{"compound": "HfTi7O16", "space_group": "P1", "system": "+2% uniaxial strain along [001], other dimensions held", "method": "PET-MAD-S 1.6 (machine-learned potential)", "strain energy per atom [meV atom⁻¹]": 3.690, "applied uniaxial stress (σ > 0 for tension) [GPa]": 5.400}
{"compound": "Pd7Cr3", "space_group": "C2/m", "system": "alternating spin-up and spin-down (010) planes", "method": "DFT (PBEsol)", "density of states within about 0.4 eV of the Fermi energy [states/eV per atom]": 1.119, "maximum atom-resolved spin moment [μB]": 2.838, "ΔE vs. ferromagnetic start [meV per Cr atom]": -123.1}
{"compound": "MnAu6Ag2", "space_group": "C2/m", "system": "+2.4% biaxial strain in the (100) plane", "method": "MGGAC", "density of states within about 0.2 eV of the Fermi energy [states/eV per atom]": 0.285, "spin polarization near the Fermi level [%]": -0.36, "maximum atom-resolved spin moment [μB]": 4.310}
{"compound": "Cs2PdH6", "space_group": "Fm-3m", "method": "PET-MAD-S 1.6 (machine-learned potential)", "G_Hill [GPa]": 3.68, "polycrystalline Young's modulus (Hill) [GPa]": 10.02, "elastic constant C11 [GPa]": 18.48, "elastic constant C12 [GPa]": 8.77, "elastic constant C44 [GPa]": 3.05, "VRH Poisson's ratio": 0.361}
{"compound": "C12H30I4N2", "space_group": "C2/m", "method": "r2SCAN+D3(BJ)-ATM", "volume per atom [Å³/atom]": 11.4, "measured": "volume 11.72 Å³/atom (295 K, diffraction)"}
{"compound": "Sn3CdS4", "space_group": "P-43m", "method": "PET-OMat-S (machine-learned potential)", "remark": "doubtful: the cell is unstable against strain in DFT", "elastic constant C11 [GPa]": 38.17, "elastic constant C12 [GPa]": 39.07, "elastic constant C44 [GPa]": -24.76}
{"compound": "La4Bi3Te", "space_group": "P2/c", "system": "-1% biaxial strain in the (100) plane", "method": "DFT (PBEsol)", "volume per atom [Å³/atom]": 34.3}
{"compound": "TaAg3Al2", "space_group": "P63/mmc", "method": "PET-OMAD-S (machine-learned potential)", "volume per atom [Å³/atom]": 16.4}
{"compound": "SnWSeS3", "system": "atomically thin sheet, lattice fixed to that of WReSeS3", "method": "DFT-LDA", "work function [eV]": 5.60}
{"compound": "SnMn3", "space_group": "Fm-3m", "system": "-4.5% uniaxial deformation along [001]", "method": "DFT (PBEsol)", "remark": "not the ground state; doubtful", "volume per atom [Å³/atom]": 13.1, "measured": "unstrained SnMn3 (P63/mmc): volume 15.77 Å³/atom (diffraction)"}
{"compound": "PtCu5TaTi", "space_group": "Pmm2", "system": "biaxially strained by -3.6% in the (001) plane", "method": "r2SCAN meta-GGA", "longest Ta–X distance (X = first-shell neighbor) [Å]": 2.801, "out-of-plane strain normal to (001) [%]": 4.221}
{"compound": "Ga7N3Sb2As2", "space_group": "P1", "method": "DFT (PBEsol)", "reflectance at 589 nm [%]": 41.28, "index of refraction at 589 nm": 3.971, "extinction coefficient k at 589 nm": 1.530, "index of refraction at 193 nm": 1.467, "extinction coefficient k at 193 nm": 2.323}
{"compound": "Tl3SeO4F", "space_group": "I4/mcm", "system": "-1.2% uniaxial strain along [001]", "method": "r2SCAN meta-GGA", "unit cell dimension a [Å]": 7.585, "lattice constant c [Å]": 11.69, "ρ_calc [g/cm^3]": 7.655, "mean distance to the closest neighbouring atom [Å]": 2.159, "shortest O nearest-neighbour distance [Å]": 1.661, "longest O–X distance (X = first-shell neighbor) [Å]": 1.661}
{"compound": "Ta2ZrC3", "space_group": "I4/mmm", "system": "+2.4% uniaxial deformation along [100]", "method": "DFT (PBEsol)", "volume per atom [Å³/atom]": 11.6}
{"compound": "B6As5Sb", "space_group": "Cm", "system": "-1% biaxial strain in the (001) plane", "method": "HSE12s", "theoretical direct gap E_g,dir [eV]": 1.753}
{"compound": "Mo3S4Se2", "space_group": "Cm", "system": "external pressure of 4 GPa", "method": "evGW0@PBEsol", "theoretical bandgap energy [eV]": 0.97}
{"compound": "Ge3AsO4F3", "space_group": "R3", "system": "external pressure of 8 GPa", "method": "r2SCAN meta-GGA", "volume per atom [Å³/atom]": 13.2}
{"compound": "pyrite-type PbO2", "system": "biaxially strained by +0.5% in the (001) plane", "method": "r2SCAN meta-GGA", "strain energy per atom [meV atom⁻¹]": 0.338, "average in-plane stress (tensile positive) [GPa]": 1.061}
{"compound": "Pt2SiSn", "space_group": "Fdd2", "method": "HSE06 hybrid DFT", "E_f [eV/atom]": -0.68}
{"compound": "r-BN", "space_group": "R3m", "method": "r2SCAN meta-GGA", "electron band mass [m_0]": 0.50}
{"compound": "Zr3HfSi8", "space_group": "Cm", "system": "Cm site ordering", "method": "r2SCAN+D3(BJ)-ATM", "density of states within about 0.4 eV of the Fermi energy [states/eV per atom]": 0.252}
{"compound": "BaKSb", "space_group": "F-43m", "method": "DFT-LDA", "volume per atom [Å³/atom]": 43.1}
{"compound": "KAuPSe3", "space_group": "C2/m", "system": "+1.2% uniaxial strain along [100]", "method": "MACE-MPA-0 (machine-learned potential)", "volume per atom [Å³/atom]": 28.5}
{"compound": "Mo3TaSe6Te2", "space_group": "P-6m2", "method": "HSE06+D3(BJ)", "theoretical bandgap energy [eV]": 0.00}